Calculated properties

rhombohedral Al5P3BiSb (R3m, No. 160) | DFT-r2SCAN | cell volume per atom 24 A^3/atom
TaNbCo3Ag (R3m) | DFT-r2SCAN | cell volume per atom 14 A^3/atom
tetragonal NbRuNiAl (I-4m2, No. 119) | DFT-HSE06 | cell volume per atom 14 A^3/atom
orthorhombic BaSrCu3O5 (Amm2, No. 38), -3% biaxial strain in the (001) plane | DFT-PBEsol | cell volume per atom 13 A^3/atom
monoclinic SnN3Cl (P2_1/m, No. 11) | DFT-PBEsol | cell volume per atom 16 A^3/atom
rock-salt lead sulfide, +1% biaxial strain in the (111) plane | DFT (LDA) | cell volume per atom 25 A^3/atom [observed: unstrained PbS (Fm-3m): volume = 26.15 Å³/atom (diffraction)]
trigonal MgCdZn4S6 (P3m1, No. 156) | DFT-PBEsol | cell volume per atom 21 A^3/atom
NbAu5 (Cmmm), -2.4% uniaxial strain along [001] | TM | cell volume per atom 17 A^3/atom
cubic Ba2LuPO6 (Fm-3m, No. 225) | vdW-DF2 | cell volume per atom 14 A^3/atom
orthorhombic Zn6SeSTe4 (I222, No. 23) | DFT-HSE06 | cell volume per atom 24 A^3/atom
Mg2Hg2TeSe3 (Cm) | DFT-HSE06 | cell volume per atom 29 A^3/atom
orthorhombic indium(I) sulfide (Cmcm, No. 63) | BEEF-vdW | cell volume per atom 28 A^3/atom
cubic NbFe2In (Fm-3m, No. 225), +1% biaxial strain in the (110) plane | DFT-HSE06 | cell volume per atom 14 A^3/atom
Mg2Ti2Au2AgZn (P-4m2) | r2SCAN+SOC | cell volume per atom 17 A^3/atom
orthorhombic magnesium metastannate (Pnma, No. 62) | DFT-r2SCAN | cell volume per atom 11 A^3/atom
orthorhombic K2CaH3F (Immm, No. 71), -1% biaxial strain in the (001) plane | DFT-PBEsol | cell volume per atom 19 A^3/atom